DFT results

Calculations on CdAl4SbAs3Se [Pm, #6] (+2.25% biaxial strain in the (100) plane) with PET-OMat-S (machine-learned potential) yield an energy relative to the unstrained cell of 9.735 meV/atom and a mean in-plane stress, positive in tension of 2.618 GPa.
With HSE06, we obtain for Ba4AsTe2Br [I4/mmm, #139] (on the lattice of Ba4SbTe2Br) a computed smallest direct gap of 1.610 eV, a shear modulus (Hill average) of 15.40 GPa, a Young's modulus (Hill average) of 38.00 GPa, an elastic constant C11 of 55.58 GPa, an elastic constant C12 of 8.82 GPa and an elastic constant C13 of 10.10 GPa.
Calculations on RbKCdTe [F-43m] with LDA yield a lowest optical phonon at the zone centre (negative if imaginary) of 45.90 cm⁻¹.
Calculations on NaLiNb2S4 [P-3m1, #164] with mBEEF yield a formation energy of -1.37 eV/atom.
With DSH, we obtain for CH8AsN3O4 [P2_1/c, #14] (at 4 GPa) a computed smallest direct gap of 8.010 eV.
When unstrained BaYAgSe3 (Cmcm) is measured, the volume is 26.36 Å³/atom (diffraction). With PBEsol, we obtain for BaYAgSe3 [Cmcm, #63] (+1% biaxial strain in the (001) plane) a volume of 26.4 Å³/atom.
With PBEsol, we obtain for LaPd2Al2 [P4/nmm, #129] (+1.5% biaxial strain in the (001) plane) a volume of 19.4 Å³/atom.
Calculations on Mg2HgCdSe4 [P3, #143] with HSE06 yield a volume of 27.8 Å³/atom.
With PET-OMat-S (machine-learned potential), we obtain for RhCu2Al4 [Cmmm, #65] a formation energy of -0.49 eV/atom.
With r2SCAN, we obtain for C2H9N4Te4P [Cc, #9] a hole mass (harmonic mean over directions) of 0.965 m_e.
With LDA, we obtain for Sb3AsSeS2 [Cm, #8] (remark: doubtful) a density of states within about 0.2 eV of the Fermi level of 0.202 states/eV per atom.
Calculations on KMg4As3 [R-3m] (on the lattice of KMg4Sb3) with PBEsol (remark: doubtful: the gap is so narrow that the bands may be inverted) yield a hole mass (harmonic mean over directions) of 0.151 m_e.
With SG4, we obtain for AgAuSiSSe2 [P2_1, #4] a mean electron effective mass of 1.50 m_e.
Calculations on CrMn2AuN [P4/mmm, #123] with r2SCAN (remark: doubtful) yield a shear modulus (Hill average) of 85.19 GPa, a Young's modulus (Hill average) of 213.6 GPa, an elastic constant C11 of 251.4 GPa, an elastic constant C12 of 86.65 GPa, an elastic constant C13 of 92.92 GPa and an elastic constant C33 of 251.5 GPa.
As measured, unstrained WO3 (P4/ncc) has a volume of 13.74 Å³/atom (diffraction). Calculations on alpha-tungsten(VI) oxide [P4/ncc, #130] (+1.2% uniaxial strain along [100]) with SevenNet-l3i5 (machine-learned potential) yield a volume of 14.5 Å³/atom.
With HSE06, we obtain for SrMoAsO2 [P4/mmm, #123] (remark: doubtful: it includes the strain energy of another functional's geometry) a formation energy of -1.36 eV/atom.
With r2SCAN, we obtain for Cs2PbTe2 [Ibam] (+1.2% biaxial strain in the (001) plane) (remark: doubtful) a mean electron effective mass of 1.44 m_e.
Calculations on carbon diselenide (CSe2) [P4_2/mnm, #136] (+0.75% shear strain between [110] and [001]) with HSE06+D3 (remark: doubtful) yield a hole mass (harmonic mean over directions) of 0.940 m_e.
With vdW-DF2, we obtain for C14H9I [Pnma, #62] (at 6 GPa) a hole mass (harmonic mean over directions) of 1.613 m_e.
Calculations on CdSbSe2Cl [C2/m, #12] (on the lattice of CdSbS2Cl) with HSE06 yield a computed smallest direct gap of 2.092 eV, a shear modulus (Hill average) of 19.45 GPa, a Young's modulus (Hill average) of 50.96 GPa, a Poisson's ratio (Hill average) of 0.310, a longitudinal speed of sound in a polycrystal of 3.505 km/s and a transverse speed of sound in a polycrystal of 1.838 km/s.
Experimentally, HgTe (F-43m) has a volume of 34.01 Å³/atom (diffraction). With WC, we obtain for wurtzite mercuric telluride [P6_3mc, #186] a volume of 34.7 Å³/atom.
With WC, we obtain for Al4Si2SeS [C2] a volume of 22.4 Å³/atom.
Calculations on Mn2Rh3Ge [P-3m1, #164] with PBEsol yield a net magnetic moment of 1.49 μB/atom.
Calculations on Fr3KBr4 [Cmmm, #65] (+1.5% uniaxial strain along [010]) with v2-sregTM (remark: doubtful) yield a hole mass (harmonic mean over directions) of 1.530 m_e.
With PBEsol, we obtain for AlWTiHf2N5 [Imm2, #44] (+2% uniaxial strain along [010], other dimensions held) a density of states within about 0.2 eV of the Fermi level of 0.389 states/eV per atom, an energy relative to the unstrained cell of 7.341 meV/atom and a uniaxial stress, positive in tension of 11.15 GPa.
As measured, MgSiO3 (Pbca) has a volume of 10.39 Å³/atom (diffraction). Calculations on magnesium metasilicate post-perovskite [Cmcm, #63] with PBEsol yield a volume of 8.2 Å³/atom.
With mBJ, we obtain for SrPbMgH6 [P3m1, #156] (+3.6% shear strain between [0001] and [1-100]) a median energy of the optical transitions of 5.500 eV.
With r2SCAN, we obtain for Ru3Ge4 [R-3m, #166] a volume of 16.1 Å³/atom.
In experiments on PbTiO3 (macedonite, tetragonal perovskite, P4mm) at ambient pressure, the density is 7.82 g/cm³. In experiments on PbTiO3 (I4/m) at ambient pressure, a = 12.385, c = 3.82 Å (293 K, diffraction). Calculations on pre-perovskite PTO (at 15 GPa) with r2SCAN yield a lattice constant a of 11.56 Å, a lattice constant c of 3.769 Å, a density of 7.998 g/cm³, a mean distance to the nearest neighbour of 1.896 Å, a shortest distance from O to its first shell of neighbours of 1.763 Å and a longest distance from O to its first shell of neighbours of 1.935 Å.
Calculations on MgZn5O6 [C222, #21] (-1.6% biaxial strain in the (010) plane) with r2SCAN yield a volume of 11.8 Å³/atom.
Calculations on Hf3PtS2Se6 [P2/m, #10] with PET-OMat-S+D3(BJ) (machine-learned potential) yield a bulk modulus of 40 GPa.
Calculations on BaTa4S6 [P4/mmm] with HSE06 yield a computed band gap of 0.00 eV.